Simulation summary

According to DFT-r2SCAN, alpha-Sn [#227] has a volume of 35 Å³/atom. In the lab, it shows a volume of 34.19 Å³/atom (diffraction).
According to DFT-r2SCAN, InCr5S8 [C2/m] has a volume of 18 Å³/atom.
According to DFT-r2SCAN, Sc5SeS4 [#166] has a volume of 18 Å³/atom.
According to r²SCAN+rVV10, Ta3SBr7 [#8] has a volume of 25 Å³/atom.